Calculated properties

formula, space group, lab value, method, remark, bulk elastic modulus [GPa]
LaZnSbS, #129, -, PBE, -, 37
CaCdMg10, #191, -, PET-OMAD-S (machine-learned potential), -, 30
B2 ruthenium aluminide, -, "bulk modulus = 208 GPa (polycrystal, experimental column of Table 8)", PBEsol, -, 221
Bi2SbTe3, #164, -, PET-OMat-S (machine-learned potential), doubtful: it relaxed to a cell whose proportions differ from the given one's by over 8%, 46
tungsten triselenide, #221, -, PET-MAD-S 1.6 (machine-learned potential), -, 80
RuAsP, #31, -, r²SCAN, -, 180
3R-silver indium oxide, -, -, MACE-MPA-0+D3(BJ) (machine-learned potential), -, 104
Ta3NbN4, Pmm2, -, PET-OMat-S (machine-learned potential), -, 337
Cd2Bi, #191, -, PET-OMAD-S (machine-learned potential), -, 56
CaCdPF, P4/nmm, -, r²SCAN+rVV10+SOC, -, 66
ordered CdS0.5Se0.5, #156, -, PBE, -, 49
LaSc2BiO6, #146, -, PBEsol, -, 126